## KCuZrTe3 (space group Cmcm)
DFT-HSE06 results
calculated band gap: 0.17 eV

## Nd4N2Se3 (space group C2/m)
DFT-r2SCAN results
density: 6.06 g/cm³
energy above competing phases: -33 meV/atom

## Pt3Au2 (space group P-3m1)
DFT-r2SCAN results
remark: the magnetic order is undecided
largest atomic moment: 0.15 μB
magnetisation: 0.04 T
size of the spin polarisation at Fermi level: 10 %
lead of parallel spins over the best other order: 0.7 meV per magnetic atom

## KVTeO5 (space group P21/c)
DFT-r2SCAN results
volume: 18.2 Å³ per atom
experimental value: volume = 15.41 Å³/atom (293 K, diffraction)

## WB2P4 (space group P63mc)
G0W0 with spin-orbit coupling results
calculated band gap: 0.82 eV

## LaZnGa (space group Pnma)
DFT-r2SCAN results
energy above competing phases: 8 meV/atom
states at Fermi level: 0.32 per eV per atom

## Hf3Mo (space group Fm-3m)
r²SCAN+rVV10 results
volume: 19.7 Å³ per atom

## Sb impurity in Cu at 385 °C and −1.5 GPa
LDA results
remark: positive pressure is hydrostatic tension
solute-vacancy binding energy: 0.608 eV
attempt frequency: 3.57 THz
activation energy of the solute's diffusion: 1.73 eV
log10 of the solute's D in cm²/s: -15.30